With GGA-PBEsol, we obtain for 2H-BaMnO3 [P63/mmc, hexagonal] (+0.75% (0001) biaxial strain) a highest spin moment of any atom of 2.673 μ_B, a total energy per atom referenced to zero strain of 0.864 meV atom⁻¹ and an average in-plane stress (tensile positive) of 1.581 GPa. In the lab, unstrained BaMnO3 (P63/mmc) shows an ordered moment of 1.31 μB (for Mn, 1.7 K, neutron powder diffraction).